First-principles data

Pb7Bi4Se13 [C2/m] by r2SCANh → calculated energy gap 1.25 eV [experiment: band gap 0.29 eV (monoclinic)]
CsLu7Se11 [Cmce], on the r2SCAN+rVV10 structure by G0W0@HSE06 → calculated energy gap 2.98 eV
Ba2V2Te2O11 [P21/m], structure from r2SCAN relaxation by r2SCAN with its own U and V → calculated energy gap 4.26 eV
GdVO4 [I41/amd] by r2SCANh → calculated energy gap 4.29 eV
KDP-type NH6AsO4 by HSEsol → calculated energy gap 6.41 eV
P2Se5 [P21/c] by vdW-DF3-opt2 → calculated energy gap 0.87 eV
Td-WTe2 by LDA → calculated energy gap 0.00 eV [experiment: WTe2 (1T' monolayer, Pmn21): band gap 0.06 eV (monolayer, film, ARPES)]
CdSiP2 [I-42d], on the r2SCAN structure by HSE06 with spin-orbit coupling → calculated energy gap 2.00 eV [experiment: band gap 2.2 eV]
rhodochrosite (MnCO3) [R-3c] by LDA → calculated energy gap 1.52 eV
NaH3Se2O6 [P21/c] by r2SCANh → calculated energy gap 5.66 eV [experiment: optical gap 4.95 eV (α, single crystal, 293 K, optical absorption edge)]
K2AgIn3Se6 [C2/c] by B3LYP → calculated energy gap 2.19 eV
scacchite (MnCl2) [R-3m] by B3LYP (remark: it relaxed far from the starting structure) → calculated energy gap 5.22 eV
rhombohedral CrBr3 by GGA-PBE → calculated energy gap 1.50 eV [experiment: optical gap 1.48 eV (1.6 K, photoluminescence)]
CsDyZnTe3 [Cmcm], on the r2SCAN+rVV10 structure by CAM-B3LYP (remark: 4f levels left out) → calculated energy gap 4.61 eV [experiment: band gap 2.12 eV (approximate value)]
Na2ZnSn2S6 [Fdd2], cell and ions relaxed in r2SCAN+rVV10 by r2SCANh → calculated energy gap 2.83 eV [experiment: band gap 2.71 eV (orthorhombic)]
BaV2O5(SeO3) [Pnma] by B3LYP → calculated energy gap 3.56 eV [experiment: band gap 2.13 eV (powder, UV-vis diffuse reflectance)]